Task: estimate the DFT-r2SCAN result for tetragonal Mn8Zn3NiO16 (P-4m2).
Answer: largest spin moment on one atom 3.730 μB

Task: estimate the mTASK result for stibivanite (Sb2VO5) (C2/c) (moments aligned ferromagnetically).
Answer: largest spin moment on one atom 1.214 μB

Task: estimate the PBEsol+U result for orthorhombic MnBAsO (Pmc21) (pressurized to 3 GPa).
Answer: largest spin moment on one atom 4.127 μB

Task: estimate the DFT-r2SCAN result for orthorhombic NbHf2VO8 (Cmm2).
Answer: largest spin moment on one atom 1.813 μB

Task: estimate the r2SCAN+rVV10 result for orthorhombic VTiO4 (Pmc21).
Answer: largest spin moment on one atom 0.838 μB

Task: estimate the HSE12s result for orthorhombic MoHfMn2O8 (Cmmm).
Answer: largest spin moment on one atom 3.633 μB

Task: estimate the DFT-r2SCAN result for tetragonal TaTiRuO6 (P42nm) ((001) biaxial strain, ε = -1.5%).
Answer: largest spin moment on one atom 0.821 μB, energy relative to the unstrained cell 5.597 meV/atom and mean in-plane stress, positive in tension -5.098 GPa

Q: What does DFT-HSE06 give for monoclinic VMgF6 (C2/m) ((100) biaxial strain, ε = +2%)?
A: The largest spin moment on one atom is 0.823 μB, the energy relative to the unstrained cell is 2.365 meV/atom and the mean in-plane stress, positive in tension is 1.445 GPa.

Q: What does DFT-HSE06 give for CaCoF5 (Immm)?
A: The largest spin moment on one atom is 3.303 μB.

Task: estimate the DFT-r2SCAN result for trigonal RhNiF6 (P-31c).
Answer: largest spin moment on one atom 1.789 μB

Q: What does TASK give for monoclinic Cd3MnMg4S4Te4 (Cm) (uniaxial [010] strain of +4.5%)?
A: The largest spin moment on one atom is 4.556 μB.

Task: estimate the PBEsol+SOC result for rhombohedral Mn2O3 (R-3).
Answer: largest spin moment on one atom 4.572 μB and largest orbital moment on one atom, in size 0.011 μB
Measurements on Mn2O3 (Pbca) find an ordered moment of 3.1 μB (for Mn, 2 K, neutron powder diffraction).

Q: What does PBEsol+SOC give for CuMoO4 (Cmcm)?
A: The largest spin moment on one atom is 0.606 μB and the largest orbital moment on one atom, in size is 0.122 μB.

Task: estimate the DFT-HSE06 result for orthorhombic AgNiF4 (Cmmm).
Answer: largest spin moment on one atom 1.780 μB

Q: What does OFR2 give for tetragonal Pd4Fe3Si (I4/mmm) (remark: not the ground state)?
A: The largest spin moment on one atom is 2.993 μB.

Q: What does MGGAC give for monoclinic TiCsSe2 (C2/c) ((100) biaxial strain, ε = -1%)?
A: The largest spin moment on one atom is 0.908 μB.

Task: estimate the PBEsol+SOC result for Sr2FeAsO6 (I4/m) (spins alternating (001) planes).
Answer: largest spin moment on one atom 3.794 μB, largest orbital moment on one atom, in size 0.021 μB and energy relative to the ferromagnetic start -144.0 meV per Fe atom

Task: estimate the DFT-HSE06 result for PtCuF4 (C2/m) (on the lattice of PtAgF4).
Answer: largest spin moment on one atom 0.806 μB

Task: estimate the LAK result for orthorhombic V2MgO5 (Cmcm) (shear strain of +3.38% between the [001] and [100] directions).
Answer: largest spin moment on one atom 1.031 μB

Q: What does r2SCAN+rVV10 give for orthorhombic MnGeO2 (Cmc21) ((010) biaxial strain, ε = +2%)?
A: The largest spin moment on one atom is 4.390 μB, the energy relative to the unstrained cell is 4.220 meV/atom and the mean in-plane stress, positive in tension is 2.663 GPa.

Task: estimate the DFT-PBEsol result for rhombohedral GaCoNi2O6 (R3) (under biaxial strain of +3% in the (0001) plane, other dimensions fixed).
Answer: largest spin moment on one atom 1.157 μB, energy relative to the unstrained cell 25.60 meV/atom and mean in-plane stress, positive in tension 14.75 GPa

Task: estimate the DFT-r2SCAN result for KNdSe2 (R-3m).
Answer: largest spin moment on one atom 2.755 μB

Q: What does LAK give for monoclinic TiKSe2 (C2/c)?
A: The largest spin moment on one atom is 0.886 μB.

Q: What does DFT-HSE06 give for tetragonal RuHf3Ca4O12 (P4/mmm)?
A: The largest spin moment on one atom is 1.550 μB.